We ran PW91+U on La3GdPt4Bi4 (P-43m) and found that its maximum atom-resolved spin moment is 6.904 μ_B.
We ran DFT-r2SCAN on Li₂MgMn₃O₈ (R3̄m) and found that its maximum atom-resolved spin moment is 2.905 μ_B. In the lab, Li2MgMn3O8 (cation-ordered cubic spinel, P4332) shows an ordered moment of 3 μB (powder, for Mn, 1.8 K, SQUID magnetisation isotherm up to 7 T).
We ran DFT-PBEsol on the MnCoP(0 1 0) surface (Pnma) (5.1 Å slab) and found that its maximum atom-resolved spin moment is 3.112 μ_B.
We ran DFT-r2SCAN on chromium(III) fluoride (R3̄c) and found that its maximum atom-resolved spin moment is 2.860 μ_B. When it is measured, the ordered moment is 3 μB (for Cr, 4.2 K).
When the Li₂VO₃(0 1 0) surface (Cc) (4.2 Å slab) is calculated with DFT-r2SCAN, the maximum atom-resolved spin moment is 0.703 μ_B.
We ran DFT-PBE on Li₅VP₂O₉ (I4/mcm) and found that its maximum atom-resolved spin moment is 1.493 μ_B.
When ScBi₂FeO₆ (R3) is calculated with PBE+U (remark: not the ground state), the maximum atom-resolved spin moment is 4.268 μ_B.
We ran PBE+D3(BJ) on a 2D sheet of tetragonal iron(II) telluride (P4/nmm) (1L) and found that its maximum atom-resolved spin moment is 1.892 μ_B.
We ran DFT-PBE on lanthanum gadolinium oxide (P3m1) (at a (0001) biaxial strain of +1%) and found that its maximum atom-resolved spin moment is 6.774 μ_B.
We ran RPBE on orthorhombic yttrium nickelate perovskite and found that its maximum atom-resolved spin moment is 0.764 μ_B. Measurements on YNiO3 (monoclinic perovskite, P21/c) find an ordered moment of 1.4 μB (for Ni, Ni2+ site of charge-disproportionated structure).
When a neutral Br antisite on the Mo site in MoSBr (F4̄3m) (24-atom host supercell) is calculated with DFT-PBE, the maximum atom-resolved spin moment is 0.113 μ_B.
We ran DFT-PBEsol on In₄Sc₄Cd₄O₁₅N (R3m) and found that its maximum atom-resolved spin moment is 0.543 μ_B.
We ran DFT-r2SCAN on an Ag atom occupying a Si lattice site in silica (P6₃22) (1-in-12 replacement) (remark: doubtful: the cell's symmetry or starting geometry may have kept it from a lower structure) and found that its maximum atom-resolved spin moment is 0.863 μ_B.
When Cd₈Zn₈SbSe₁₁Te₄ (Fmm2) is calculated with DFT (LDA) (remark: doubtful), the maximum atom-resolved spin moment is 0.000 μ_B.
We ran TPSS on Na6MnTe4 (P63mc) and found that its maximum atom-resolved spin moment is 4.176 μ_B.
We ran DFT-PBEsol on a neutral P vacancy (site 2 of 2) in Al4P3As (P-4m2) (under +1.5% of biaxial strain in the (001) plane, 32-atom cell) and found that its maximum atom-resolved spin moment is 0.057 μ_B.